Calculated properties

Q: What does PBE+D3 give for Al₄P₂AsSb in #8 (ε = +3% along [010], all other strain components zero)?
A: The hole effective mass (harmonic mean over directions) is 0.242 m_0.

Task: estimate the HSEsol result for a 2D sheet of SnMgO₂ (remark: doubtful).
Answer: valence band maximum below the vacuum level 4.4 eV

Q: What does GGA-PBE give for PdCo₃GeSi₃ in #146?
A: The lattice constant a is 6.449 Å, the cell length c is 8.087 Å, the crystallographic density Dx is 7.528 g/cm^3, the mean nearest-neighbour (NN) spacing is 2.358 Å, the shortest center-to-vertex distance in the Pd coordination polyhedron is 2.448 Å and the largest Pd–ligand distance in the first coordination shell is 2.858 Å.

Task: estimate the SevenNet-0 (machine-learned potential) result for Sn₃SiO₈ in #65.
Answer: lowest ω_opt(Γ) (< 0 if imaginary) 116.8 cm⁻¹

Q: What does PET-OMAD-S (machine-learned potential) give for Ta₂O₅ in #59 (-1.5% (100) biaxial strain) (remark: doubtful)?
A: The strain energy per atom is 9.471 meV atom⁻¹ and the mean biaxial stress (tension positive) is -7.443 GPa.

Task: estimate the GGA-PBE result for V₆AlSb in #200.
Answer: volume per atom 15 Å3/atom

Task: estimate the r2SCAN+rVV10 result for Ca₂BiTaO₆ in #25.
Answer: volume per atom 16 Å3/atom

Q: What does r²SCAN give for HfSnSe4 in P4/mmm?
A: The volume per atom is 25 Å3/atom.

Q: What does GGA-PBEsol give for PtNiAl₃ in #156 (under 4 GPa)?
A: The density of states within about 0.2 eV of the Fermi energy is 0.206 states/eV per atom.

Task: estimate the GGA-PBEsol result for w-BN in P63mc (+0.8% biaxial strain in the (10-10) plane).
Answer: strain energy per atom 2.246 meV atom⁻¹ and mean biaxial stress (tension positive) 8.048 GPa

Task: estimate the PET-MAD-S 1.6 (machine-learned potential) result for NbW₆ in #69.
Answer: polycrystalline shear modulus in the Voigt-Reuss-Hill approximation 110.1 GPa, VRH-averaged elastic modulus E 281.8 GPa, Poisson's ratio (Voigt–Reuss–Hill average) 0.280, longitudinal sound speed in the polycrystalline material 4.536 km s⁻¹, transverse elastic wave velocity in the polycrystal 2.509 km s⁻¹ and θD from elastic constants 328.8 K

Q: What does r²SCAN give for TiWO₅ in #6 (ε_biax = +2% in the (001) plane, all other strains zero) (remark: doubtful)?
A: The me* is 0.84 m_0.

Q: What does r²SCAN give for a sheet of WMo3S8 (+4.5% uniaxial strain along a shortest lattice vector, other dimensions held)?
A: The me* is 0.36 m_0.

Task: estimate the GFN1-xTB (tight binding) result for rock-salt AlAs.
Answer: volume per atom 17 Å3/atom
As measured, AlAs (F-43m) has a volume of 22.67 Å³/atom (diffraction).

Task: estimate the AM05 result for Pt4GeSi3 in Cmc21.
Answer: calculated energy gap 0.0 eV

Task: estimate the GGA-PBEsol result for K₆Si₂O₇ in #14 (+2.4% [010] uniaxial strain) (remark: doubtful).
Answer: hole effective mass (harmonic mean over directions) 7.804 m_0